Calculated properties

Task: estimate the r2SCAN, against HSE06's band edges result for tin on the tantalum site in NbTa3Li4O12 (R3).
Answer: donor ionisation energy (EC − ED) 4.39 eV, defect acceptor level above the valence band edge 1.15 eV and trap depth of the deepest defect level, relative to the nearest band edge 1.15 eV

Task: estimate the an optimally tuned hybrid (PBE-based) result for SrWN3 (P1).
Answer: tuned short-range exact-exchange mixing parameter 11.3 % and Wannier function spread (tuning orbital) 2.22 Å²

Q: What does r2SCAN+rVV10 give for HgPd2Rb2 (R-3m)?
A: The enthalpy of formation is -0.14 eV atom⁻¹.

Q: What does hybrid DFT (HSE06) give for Ti7Al16PtO40 (Fmm2)?
A: The calculated VBM–CBM gap is 3.53 eV.

Task: estimate the DFT (r2SCAN) result for In2BaP2 (P6_3/mmc).
Answer: bulk modulus K 53 GPa

Task: estimate the DFT (r2SCAN) result for Ca3Pd2Pb2 (Pbcm).
Answer: rigidity modulus 22 GPa and modulus of elasticity 59 GPa

Q: What does DFT (r2SCAN) give for Al2W3Si4 (C2)?
A: The degree of current spin polarization (negative when minority-spin dominated) is 0.00 %, the smallest principal plasma frequency is 2.08 eV, the ωp (maximum over directions) is 3.68 eV, the ρλ product is 24.2 10⁻¹⁶ Ω m², the ρ × λ (best axis) is 16.3 10⁻¹⁶ Ω m² and the ρλ figure of merit along the least favorable axis is 33.2 10⁻¹⁶ Ω m².

Task: estimate the DFT (r2SCAN) result for the SnCdCu2Se3S (001) surface (Cm).
Answer: surface formation energy 0.28 J/m^2

Task: estimate the DFT (r2SCAN) result for AlZnK2F7 (Imma).
Answer: atomic volume 13.5 Å3/atom

Task: estimate the hybrid DFT (HSE06) result for Sc2SeS2 (Immm).
Answer: calculated direct band gap 2.54 eV and calculated band gap including spin-orbit coupling 2.01 eV

Task: estimate the DFT (r2SCAN) result for NiPd3Si4 (P21/m).
Answer: enthalpy of formation -0.48 eV atom⁻¹

Task: estimate the r2SCAN+rVV10 result for AlNd4Se3 (I4/mmm).
Answer: calculated density 6.42 g/cm³, decomposition energy (negative if stable) 0 meV per atom and DOS at the Fermi level 0.31 per eV per atom

When Zr3GeO8 (I-42m) is measured, the volume is 10.91 Å³/atom (diffraction).
Task: estimate the DFT-LDA result for Zr3GeO8 (I-42m) (compare: mixture).
Answer: volume in the local-density approximation 10.59 Å3/atom and formation energy in the local density approximation -3.378 eV atom⁻¹

Q: What does DFT (r2SCAN) give for the (010) surface of HfNb3 (Immm)?
A: The surface formation energy is 2.03 J/m^2.

Task: estimate the hybrid DFT (HSE06) result for AgNaGeO3 (P2_12_12_1).
Answer: calculated VBM–CBM gap 2.84 eV

Q: What does DFT (r2SCAN) give for the Fe7Ge3 (100) surface (C2/m)?
A: The Ead of O using r²SCAN is -0.253 eV.